Computed values

crystal	symmetry	case	theory	remark	result	lab value
AgPd2AuO4	P2/m, monoclinic	neutral Pd vacancy (4-fold site), periodic cell with 24 atoms	hybrid DFT (HSE06)	-	calculated largest gap near EF 0.613 eV; calculated energy gap between occupied and unoccupied states 0.000 eV	-
CdSnO2	P1, triclinic	neutral O vacancy (next to 3 Cd and 1 Sn), periodic cell with 24 atoms	DD-r²SCANH	-	calculated largest gap near EF 1.888 eV; calculated energy gap between occupied and unoccupied states 1.888 eV	-
MgSnBi2	I-42d, tetragonal	-	TPSSh	doubtful	calculated largest gap near EF 0.275 eV; calculated energy gap between occupied and unoccupied states 0.275 eV	-
BaY2O4 (barium yttrium oxide)	Cmcm, orthorhombic	Cl dopant on an O site (next to 2 Y), 1 out of 16	vdW-DF3-opt2	-	calculated largest gap near EF 2.784 eV; calculated energy gap between occupied and unoccupied states 0.000 eV	-
Dion–Jacobson CsBiNb2O7	-	-	PBEsol0	-	calculated largest gap near EF 4.757 eV; calculated energy gap between occupied and unoccupied states 4.757 eV	-
ScAgZrSe4	Imma	Al substituting for Sc, 1 in 4	DD-RSH-CAM	-	calculated largest gap near EF 1.218 eV; calculated energy gap between occupied and unoccupied states 1.218 eV	-
Cu2ZnSiSSe3	P1, triclinic	neutral Se vacancy (site 1 of 2), periodic cell with 40 atoms	evGW0@r²SCAN	doubtful	calculated largest gap near EF 0.960 eV	-
Fr2LaAgBr6	Fm-3m, cubic	-	hybrid DFT (HSE06)	-	calculated largest gap near EF 4.544 eV; calculated energy gap between occupied and unoccupied states 4.544 eV	-
YLuNb2O8	P2	neutral O vacancy (site 4 of 4), 24-atom cell	hybrid DFT (HSE06)	-	calculated largest gap near EF 3.197 eV; calculated energy gap between occupied and unoccupied states 1.646 eV	-
BaYAgS2Se	Cmcm	Sb substituting for Se, 1 in 6	M05	-	calculated largest gap near EF 1.353 eV; total magnetic moment per cell 1 μ_B; maximum atom-resolved spin moment 0.339 μ_B	-
orthorhombic magnesium germanium nitride	-	Ni dopant on a Ge site, 1 out of 8	hybrid DFT (HSE06)	doubtful: the run may have ended in a false, metastable or unconverged electronic or spin state	calculated largest gap near EF 1.228 eV; calculated energy gap between occupied and unoccupied states 1.133 eV; total magnetic moment per cell 2 μ_B; maximum atom-resolved spin moment 1.495 μ_B	MgGeN2 (Pna21): band gap 4.28 eV (film, optical transmittance)
ordered Sc2Hf0.5Ti0.5O5	Cm, monoclinic	neutral Ti on the Sc site (site 2 of 4), periodic cell with 48 atoms	DD-RSH-CAM	doubtful	calculated largest gap near EF 3.528 eV	-
La2W2O9	P-1	Ba substituting for La (site 2 of 2), 1 in 4	hybrid DFT (HSE06)	-	calculated largest gap near EF 2.459 eV; calculated energy gap between occupied and unoccupied states 2.272 eV; total magnetic moment per cell 1 μ_B; maximum atom-resolved spin moment 0.628 μ_B	-
Cu2CdSiS2Se2	C2, monoclinic	Cl dopant on a S site, 1 out of 8	hybrid DFT (HSE06)	-	calculated largest gap near EF 1.568 eV; calculated energy gap between occupied and unoccupied states 0.000 eV	-
Sn2Ge2Si3	P1, triclinic	P dopant on a Si site (site 5 of 6), 1 out of 12	hybrid DFT (HSE06)	-	calculated largest gap near EF 0.485 eV; calculated energy gap between occupied and unoccupied states 0.000 eV	-
sinoite (disilicon dinitride oxide)	-	Sn dopant on a Si site, 1 out of 16	GAM	-	calculated largest gap near EF 4.138 eV; calculated energy gap between occupied and unoccupied states 4.138 eV	-
ordered In0.25Al0.75P0.5As0.5	P3m1, trigonal	neutral As vacancy (next to 4 Al), periodic cell with 32 atoms	hybrid DFT (HSE06)	doubtful	calculated largest gap near EF 0.626 eV; total magnetic moment per cell 0.500 μ_B; maximum atom-resolved spin moment 0.039 μ_B	-
Sn2TiO4	P4_2/mbc, tetragonal	Ge dopant on a Ti site, 1 out of 4	mBEEF	-	calculated largest gap near EF 1.242 eV; calculated energy gap between occupied and unoccupied states 1.242 eV	Sn2TiO4 (P42/mbc): optical gap 1.5 eV (roughly, the onset of the photovoltage, at an unstated temperature, by surface photovoltage spectroscopy, on a powder)
Pb5SnS2Te4	Pm	Sb substituting for Pb (site 3 of 5), 1 in 10	DFT (LDA)	-	calculated largest gap near EF 0.307 eV; calculated energy gap between occupied and unoccupied states 0.000 eV	-
LiZn2GaO4	I-42m, tetragonal	-	DFT (PBEsol)	-	calculated largest gap near EF 1.775 eV; calculated energy gap between occupied and unoccupied states 1.775 eV	-
ordered AlP0.5As0.5	R3m, rhombohedral	neutral As on the P site (site 4 of 4), periodic cell with 48 atoms	DFT (r2SCAN)	-	calculated largest gap near EF 1.628 eV; calculated energy gap between occupied and unoccupied states 1.628 eV	-
NbOBr3	P-421m	I substituting for Br (1-fold site), 1 in 24	TM	-	calculated largest gap near EF 1.855 eV; calculated energy gap between occupied and unoccupied states 1.855 eV	-
Mg3Cd4S6Se	Cm	In substituting for Cd (site 1 of 4), 1 in 8	mBEEF	-	calculated largest gap near EF 2.109 eV; calculated energy gap between occupied and unoccupied states 0.000 eV	-
K2PbO2 (potassium plumbite)	P-1, triclinic	-	DFT (PBEsol)	-	calculated largest gap near EF 1.888 eV; calculated energy gap between occupied and unoccupied states 1.888 eV	-